Compound	Space group	Case	experimental value	Functional	Remark	Result
scandium oxide (Sc2O3)	P63/mmc, #194	-	Sc2O3 (Ia-3): formation enthalpy -1918.8 kJ/mol (298 K)	BLYP	-	ΔE_f -3.79 eV/atom
MoPt2Se4Te2	P-3m1, #164	-	-	rVV10	-	atomic volume 23.9 Å3/atom
TiVCo2As2	P-4m2, #115	-	-	PBEsol+DMFT	-	maximum dynamically screened moment of a d shell in the paramagnetic state 0.913 Bohr magnetons; largest instantaneous d-shell magnetic moment 2.018 Bohr magnetons; quasiparticle mass enhancement 1.584
dicobalt boride (Co2B)	I4/mcm, #140	-0.8% biaxial strain in the (001) plane	-	HSE06 hybrid DFT	without LO-TO splitting	ω_max(Γ) 542 cm^-1
Sc2Te	P63mc, #186	-	-	HSE06 hybrid DFT	-	incompressibility 60 GPa
Ca3SSe2	P-3m1	at 1 GPa	-	HSE06 hybrid DFT	-	calculated band-gap energy 3.02 eV
Sr2SbAsH2	Pm, #6	-	-	rev-vdW-DF2	-	atomic volume 24.3 Å3/atom
Nb7Mo	I4/mmm	-	-	DFT (PBEsol)	-	C33 279.8 GPa; C44 15.35 GPa; Poisson's ratio ν_H in the Hill approximation 0.435
MgSc2N	R-3m, #166	-	-	r2SCAN meta-GGA	-	atomic volume 17.7 Å3/atom
Au2ZnGeTe2Se2	P1, #1	-	-	DFT (PBEsol)	-	incompressibility 25 GPa
BiCuSeO	P4/nmm, #129	at 3 GPa	-	DFT (PBEsol)	-	lowest Γ-point phonon frequency excluding acoustic modes (imaginary reported as negative) 61.20 cm^-1
SiGe7	R3	-	-	GFN1-xTB (tight binding)	-	electronic density of states near the Fermi level (within about 0.4 eV) 0.230 states/eV per atom; highest zone-center phonon frequency of the computed cell 296.2 cm^-1; enthalpy of mixing ΔH_mix with respect to pure Ia-3 silicon and Ia-3 germanium -23.23 meV atom⁻¹
InAlS2	Ima2, #46	-	-	DD-r2SCANH	-	calculated band-gap energy 2.05 eV
TiTaNb6	Amm2, #38	-	-	r2SCAN meta-GGA	-	atomic volume 17.9 Å3/atom
ZrAuCl6	P-1, #2	-	-	DFT-LDA	doubtful: it includes the strain energy of another functional's geometry	ΔE_f -1.33 eV/atom
Sr2Cd4AlInSi2	C2	at 1.5 GPa	-	HISS	-	atomic volume 23.2 Å3/atom
Ta2Ni	Fmmm, #69	-	Ta2Ni (I4/mcm): volume 15.55 Å³/atom (diffraction)	DFT (PBEsol)	-	atomic volume 15.2 Å3/atom
Ta3Mo5	Cmmm	-	-	EAM (force field)	-	arithmetic mean of the Voigt and Reuss shear moduli 97.83 GPa; aggregate Young's modulus Y (VRH) 257.8 GPa; Poisson's ratio ν_H in the Hill approximation 0.318; longitudinal wave velocity of the polycrystalline aggregate 5.321 km/s; transverse wave speed c_T in a polycrystalline solid 2.750 km/s; Debye temperature from elastic constants 360.7 K
Li2MgBrCl3	Amm2, #38	-	-	PET-OMat-S (machine-learned potential)	-	arithmetic mean of the Voigt and Reuss shear moduli 12.69 GPa; aggregate Young's modulus Y (VRH) 32.03 GPa; highest zone-center phonon frequency of the computed cell 350.8 cm^-1; excess enthalpy over a mechanical mixture of Cmmm Li2MgBr4 and Cmmm Li2MgCl4 5.249 meV atom⁻¹; Poisson's ratio ν_H in the Hill approximation 0.262; longitudinal wave velocity of the polycrystalline aggregate 3.939 km/s
BSe	Fmm2	-	-	DFT-LDA	doubtful: it includes the strain energy of another functional's geometry	structural energy difference relative to the R-3m form 17.19 meV atom⁻¹
TaCo2	Cmmm, #65	-	-	DFT (PBEsol)	-	electronic density of states near the Fermi level (within about 0.2 eV) 0.543 states/eV per atom
TiHf4	R-3m, #166	-	-	HSE06 hybrid DFT	-	calculated band-gap energy 0.00 eV
MgZr2Rh	P4mm, #99	-	-	DFT (PBEsol)	-	product of resistivity and electron mean free path, averaged over directions 19.43 10⁻¹⁶ Ω m²; resistivity–mean free path product in the basal plane 17.14 10⁻¹⁶ Ω m²; c-axis resistivity–mean free path product 26.49 10⁻¹⁶ Ω m²; Poisson's ratio ν_H in the Hill approximation 0.271; longitudinal wave velocity of the polycrystalline aggregate 5.032 km/s; transverse wave speed c_T in a polycrystalline solid 2.822 km/s
MgIn2GeN4	I-42m, #121	-	-	PET-OMat-S (machine-learned potential)	without LO-TO splitting	ω_max(Γ) 650 cm^-1